Compound  Symmetry  Case  Method  Volume [Å³ per atom]  measured
D03 Fe₃Ga  -  -  r2SCAN  12  Fe3Ga (Pm-3m): volume = 12.45 Å³/atom (diffraction)
Ag₃Bi₃NiSc  Pmm2  spin-paired calculation  r2SCAN+rVV10  23  -
Zn3TeS2  Cc  -  r2SCAN  22  -
Mn5CP2  Pmna  -  r2SCAN+rVV10  13  -